Benchmark for C6H4FeN3O4S (P-1)

### Volume
| source | value | notes |
|---|---|---|
| r2SCAN+rVV10 | 11.74 Å³/atom | calculated |
| lab | 12.53 Å³/atom | 200 K, diffraction |